ordered Sn$_{0.375}$Ge$_{0.0625}$Si$_{0.5625}$ (Cm, #8), neutral Sn-site vacancy (V$_\text{Sn}$) (site 1 of 6), 48-atom cell, from the pure elements; optPBE-vdW (remark: doubtful: it includes the strain energy of another functional's geometry); E$_{f}$ 1.31 eV
silver gallium telluride (AgGaTe$_{2}$) (P2$_{1}$/c, #14), (0 1 0) facet, 12.2 Å film; DFT-r2SCAN; ionization potential (IP) 5.42 eV
HfGeO4 (C2/c), Bi substituting for Hf, 1 in 4; DFT-r2SCAN; total spin moment m$_{s}$ of the cell 0.957 μ_B; maximum local spin moment 0.193 μ_B
intermetallic PtSn$_{4}$(0 0 1) (P4/nbm, #125), 11.2 Å film; BEEF-vdW; vacuum work function 4.47 eV; vs observed: PtSn4 (orthorhombic PtSn4, Ccce): work function = 4.7 eV (film, (010) face, photoemission secondary electron cut-off)
platinum nickel sulfide (PtNiS$_{4}$) (P$\bar{1}$, #2); r²SCAN+D3(BJ); electronic density of states near the Fermi level (within about 0.4 eV) 0.293 states/eV per atom; shear modulus (VRH average) 34.08 GPa; Hill-averaged Young's modulus 83.75 GPa; Hill-averaged Poisson ratio 0.229
vanadium niobium oxide (VNbO$_{4}$) (I$\bar{4}$m2, #119), O-site S (S$_\text{O}$) (next to 1 Nb and 2 V), 1 in 20; DFT-PBEsol; electronic density of states near the Fermi level (within about 0.4 eV) 0.522 states/eV per atom; spin polarization P close to the Fermi level 85.37 %; total spin moment m$_{s}$ of the cell 9.278 μ_B; maximum local spin moment 1.431 μ_B
ordered Zr$_{0.5}$Ti$_{0.5}$VMo$_{2}$N$_{4}$ (C2/m, #12); DFT-r2SCAN; density 7.750 g/cm³; mean distance to the closest neighbouring atom 2.124 Å; unit-cell edge length a 9.861 Å; unit-cell parameter b 5.736 Å; lattice parameter c 7.440 Å; conventional-cell β 131.4 °
ordered Cs$_{0.5}$K$_{0.5}$CdP (P$\bar{3}$m1, #164); DFT-HSE06; unit-cell edge length a 4.422 Å; lattice parameter c 10.83 Å; density 4.155 g/cm³; mean distance to the closest neighbouring atom 2.940 Å; shortest nearest-neighbor distance 2.553 Å
CrB-type strontium monogermanide; DFT-r2SCAN; unit-cell edge length a 4.829 Å; unit-cell parameter b 11.36 Å; lattice parameter c 4.203 Å; vs observed: a = 4.808, b = 11.36, c = 4.169 Å (on the paper's own axes)
barium bismuth oxide (Ba$_{5}$Bi$_{2}$O$_{2}$) (P4/mmm, #123), neutral H in an interstitial position (H$_\text{i}$), 36-atom cell; PBEsol+D3; theoretical energy of the lowest unoccupied state relative to the highest occupied state 0.000 eV
strontium titanium nitride (SrTiN$_{2}$), (100)-oriented slab, about 10 Å thick; DFT (LDA); CBM depth below vacuum 2.52 eV
Na2LiIrCl6 (R3), neutral H interstitial, 40-atom cell, from the pure elements; PET-OMat-S (machine-learned potential); E$_{f}$ 0.67 eV